Computed values

r2SCAN gives SrTa4O11 (#182) a calculated band gap Eg of 4.0 eV.
r2SCAN gives RaPd2Hg2 (I4/mmm) a calculated band gap Eg of 0.0 eV.
r2SCAN gives NaAu3Ga5 (C2) a calculated band gap Eg of 0.0 eV.
HSE06 gives KCuS (#11) a calculated band gap Eg of 3.0 eV.
HSE06 predicts that UO3 (P-3m1) has a calculated band gap Eg of 3.5 eV. Measurements on UO3 (phase not stated) find a band gap of 2.3 eV.
HSE06 predicts that MgMnI6 (#146) has a calculated band gap Eg of 0.4 eV.
evGW0 gives Mg2VN3 (#36) a calculated band gap Eg of 3.7 eV.
HSE06 predicts that KAg3O2 (Ibam) has a calculated band gap Eg of 1.8 eV.
HSE06 gives SrC2-II (C2/c) a calculated band gap Eg of 3.5 eV.
GW (G0W0@r²SCAN) gives beta-GaSe (P63/mmc) a calculated band gap Eg of 2.2 eV. Measurements on it find a band gap of 1.98 eV (295 K, optical absorption).
HSE06 predicts that SnAs2Te3I2 (R-3m) has a calculated band gap Eg of 0.9 eV.
PBEsol gives CsGaI4 (I-4) a calculated band gap Eg of 2.6 eV.
DD-r²SCANH with spin-orbit coupling predicts that Cd2PI (#112) has a calculated band gap Eg of 2.2 eV.
HSE06 predicts that LiNbO3-type ZnGeO3 (R3c) has a calculated band gap Eg of 3.7 eV.
r2SCAN predicts that InSiP2N5 (#19) has a calculated band gap Eg of 2.4 eV.
r2SCAN gives Rb2AlB3O7 (P21/c) a calculated band gap Eg of 4.9 eV.
r²SCAN+rVV10 predicts that Ra2Hg2Pb (#71) has a calculated band gap Eg of 0.0 eV.
DD-r²SCANH with spin-orbit coupling predicts that Ra2AcTaO6 (#146) has a calculated band gap Eg of 5.8 eV.
r²SCAN+rVV10 gives BaPTe3 (#14) a calculated band gap Eg of 1.4 eV.
DD-RSH-CAM predicts that LiH (#194) has a calculated band gap Eg of 4.1 eV.
r2SCAN gives BaBe2Cl6 (C2) a calculated band gap Eg of 5.6 eV.
HSE06 gives ZnPO3I (#4) a calculated band gap Eg of 4.5 eV.
HSE06 gives PbBi2O6 (#162) a calculated band gap Eg of 1.2 eV. As measured, PbBi2O6 (P-31m) has an optical gap of 1.92 eV (PbSb2O6 type, diffuse reflectance).
HSE06 predicts that wurtzite ZnS (#186) has a calculated band gap Eg of 3.4 eV. Measurements on it find a band gap of 3.91 eV (2H, 2 K, gap at Gamma).